orthorhombic ordered Hf0.75Zr0.25 [Pmm2], (010) in-plane biaxial strain of -1.2%
functional: PET-OMat-S (machine-learned potential)
strain-induced change in total energy: 4.165 meV per atom
average of the two in-plane principal stresses (tension taken as positive): -2.463 GPa

rhombohedral ScAsSe2Te [R3m], with the lattice vectors of ScSbSe2Te
functional: optB88-vdW
calculated lowest direct bandgap: 0.739 eV

monoclinic rubidium potassium gold sulfide RbKAu6S4 [Cm]
functional: PBEsol+D3(BJ)
calculated energy gap: 1.24 eV

cubic nickel titanium oxide Ni2TiO4 [Fd-3m]
functional: PBEsol
heat of formation: -1.72 eV/atom

cubic nickel silicide Ni3Si [Pm-3m]
functional: PBE
average v_F: 1.641 10⁵ m/s

orthorhombic SrIn2Al2 intermetallic [Imm2]
functional: LAK
density of states within about 0.2 eV of the Fermi energy: 0.214 states/eV per atom

rhombohedral NiFe intermetallic [R-3m], uniaxially strained by +1% along [0001]
functional: PBEsol
density of states within about 0.2 eV of the Fermi energy: 0.889 states/eV per atom
average v_F: 3.572 10⁵ m/s
spin polarisation of the electronic states near the Fermi level: -47.30 %
maximum local spin moment: 2.439 μB
strain-induced change in total energy: 1.090 meV per atom
longitudinal stress in uniaxial tension (+) or compression (−): 3.672 GPa
experiment: unstrained NiFe (alloy, Fm-3m): ordered moment 2.6 μB (for Fe, neutron diffuse scattering)

rock salt TiN, (001) in-plane biaxial strain of -1.5%
functional: MEAM (force field)
lowest zone-center optical phonon frequency (negative if imaginary): 408.4 cm-1

orthorhombic CoPt3Cu3 intermetallic [Imm2], (001) in-plane biaxial strain of +2.25%
functional: PBE
magnetization M: 0.33 μ_B/atom

monoclinic silver gallium aluminum oxide Ag2GaAlO4 [C2/m]
functional: PET-OMAD-S+D3(BJ) (machine-learned potential)
atomic volume: 10.6 Å³/atom

1T-HfS2 [P-3m1], -2% uniaxial strain along [1-100]
functional: LDA
calculated energy gap: 0.61 eV
experiment: unstrained HfS2 (1T octahedral layered, P-3m1): band gap 1.96 eV

trigonal ordered MgS0.5Se0.5 [P3m1]
functional: r2SCAN
remark: without LO-TO splitting
ω_max(Γ): 334 cm-1